Computed values

| crystal | symmetry | system | method | remark | result | experiment |
|---|---|---|---|---|---|---|
| Sr2CuGe | R3m | - | SevenNet-0 (machine-learned potential) | - | VRH shear modulus G 6.33 GPa; polycrystalline Young's modulus (Hill) 16.53 GPa; elastic constant C11 42.66 GPa; elastic constant C12 12.10 GPa; elastic constant C13 5.67 GPa; elastic constant C33 14.76 GPa | - |
| Mo₂WRh₅ | Amm2, #38 | - | HSE06 | - | calculated VBM–CBM gap 0.00 eV | - |
| MgY₂HfO₆ | R3̄, #148 | on the lattice of MgLa2HfO6 | r2SCAN | - | calculated VBM–CBM gap 4.75 eV | - |
| MoCr₂Al | Fm3̄m, #225 | - | PBEsol | - | Debye temperature from elastic constants 529.1 K | - |
| MgCu₂SiTe₄ | I4̄2m, #121 | - | PET-OMat-S (machine-learned potential) | - | volume 28.4 Å3/atom | - |
| CsN₂ | I4/mmm, #139 | - | r2SCAN | - | mass per unit volume 3.447 g/cm^3; ⟨dNN⟩ 1.794 angstrom; lattice parameter along the a axis 4.608 angstrom; lattice parameter c 7.300 angstrom; average distance from the N site to the atoms in its nearest-neighbour shell 1.155 angstrom | - |
| hcp Al | P63/mmc | - | r2SCAN | - | volume 16.0 Å3/atom | Al (Fm-3m): volume 16.41 Å³/atom (diffraction) |
| RuCuAl4 | P4/mcc | - | PET-MAD-S 1.6 (machine-learned potential) | doubtful; without LO-TO splitting | ω_max(Γ) 425 cm-1 | - |
| BeHgMnSe₃ | Imm2, #44 | on the lattice of BeHgCdSe3 | HSE06 | - | calculated VBM–CBM gap 1.23 eV | - |
| TaNb₃AsSb₃ | Pmm2, #25 | - | r2SCAN | - | calculated VBM–CBM gap 0.00 eV | - |
| SbInO₃ | Pna2₁, #33 | - | vdW-DF-cx | - | calculated minimum direct band gap 2.587 eV | - |
| CaNiBN | P4/nmm, #129 | - | PBEsol | - | D(E) averaged from about 0.2 eV below to about 0.2 eV above EF 0.154 states/eV per atom; VRH shear modulus G 78.15 GPa; polycrystalline Young's modulus (Hill) 197.6 GPa; elastic constant C11 219.4 GPa; elastic constant C12 104.8 GPa; elastic constant C13 92.13 GPa | - |
| MgHfF₆ | Fm3̄m, #225 | - | HSE06 | - | calculated VBM–CBM gap 9.73 eV | - |
| V₂MoRu | Fm3̄m, #225 | - | PET-OMAD-S (machine-learned potential) | without LO-TO splitting | ω_max(Γ) 257 cm-1 | - |
| cadmoselite (CdSe) | - | -0.5% biaxial strain in the (0001) plane | PET-OMat-S (machine-learned potential) | - | directionally averaged lattice thermal conductivity κL at 300 K 8.473 W/(m·K); phonon thermal conductivity perpendicular to the c-axis at 300 K 7.874 W/(m·K); c-axis lattice thermal conductivity at 300 K 9.671 W/(m·K); Tr(κL)/3 at 300 K with zero isotopic mass variance 8.657 W/(m·K) | unstrained CdSe (P63mc): thermal conductivity 0.063 W/(cm K) (300 K); unstrained CdSe (hexagonal, P63mc): thermal conductivity 6.9 W/(m K) (single crystal, along c); unstrained CdSe (hexagonal, point group 6mm, P63mc): thermal conductivity 6.2 W/(m K) (single crystal, in the basal plane, 293 K) |
| SrLa₂O₄ | Fd3̄m, #227 | - | DD-RSH-CAM | - | calculated minimum direct band gap 6.582 eV | - |
| In₅GaAs₃P₃ | P3m1, #156 | - | LDA | doubtful: it includes the strain energy of another functional's geometry | E_form -0.21 eV atom⁻¹ | - |
| TiIrCu₂ | P4/mmm, #123 | - | rMS-RPBEl | - | volume 13.2 Å3/atom | - |
| V5S4 | I4/m | - | PET-OMat-S (machine-learned potential) | - | minimum optical phonon frequency ω_min at the Γ point (imaginary modes negative) 181.3 cm-1 | - |
| TiTa₂W₃N₆ | P3m1, #156 | - | PBEsol | - | D(E) averaged from about 0.4 eV below to about 0.4 eV above EF 0.371 states/eV per atom; VRH shear modulus G 206.2 GPa; polycrystalline Young's modulus (Hill) 520.7 GPa; elastic constant C11 653.8 GPa; elastic constant C12 177.7 GPa; elastic constant C13 223.2 GPa | - |
| InTeS | Cmcm, #63 | - | HSE06 | - | volume 26.5 Å3/atom | - |
| BaCaZn₂Cd₂ | P3̄m1, #164 | - | r²SCAN+SOC | - | volume 27.3 Å3/atom | - |
| VPtGa | P6₃/mmc, #194 | - | r²SCAN+rVV10 | not the ground state; doubtful | E_form -0.51 eV atom⁻¹ | - |
| SrGeF6 | Fm-3m | +2.4% biaxial strain in the (111) plane, other dimensions held | DD-r²SCANH+SOC | - | calculated VBM–CBM gap 13.29 eV | - |